DFT results

Calculations on HfSnO3 in R3m with r²SCAN yield a volume of 14.4 Å³/atom. Calculations on RhTl$_{3}$ in Pnma, #62 with r²SCAN yield a volume of 24.0 Å³/atom. Calculations on CaB$_{2}$C$_{4}$ in Ama2, #40 with r²SCAN yield a volume of 11.3 Å³/atom. Calculations on YBiTe in P3m1, #156 with r2SCAN+rVV10 yield a volume of 33.9 Å³/atom. With r²SCAN, we obtain for LiC$_{6}$ in Cmmm, #65 a volume of 8.2 Å³/atom. As measured, ScIn3 (Pm-3m) has a volume of 22.18 Å³/atom (diffraction). With r²SCAN, we obtain for AuCu3-type ScIn3 in Pm-3m a volume of 22.6 Å³/atom. With r²SCAN, we obtain for GaAlSiO$_{4}$ in Pna2$_{1}$, #33 a volume of 14.4 Å³/atom. Calculations on Sr$_{3}$Ga$_{2}$As$_{4}$ in C2/c, #15 with r2SCANh yield a volume of 27.0 Å³/atom.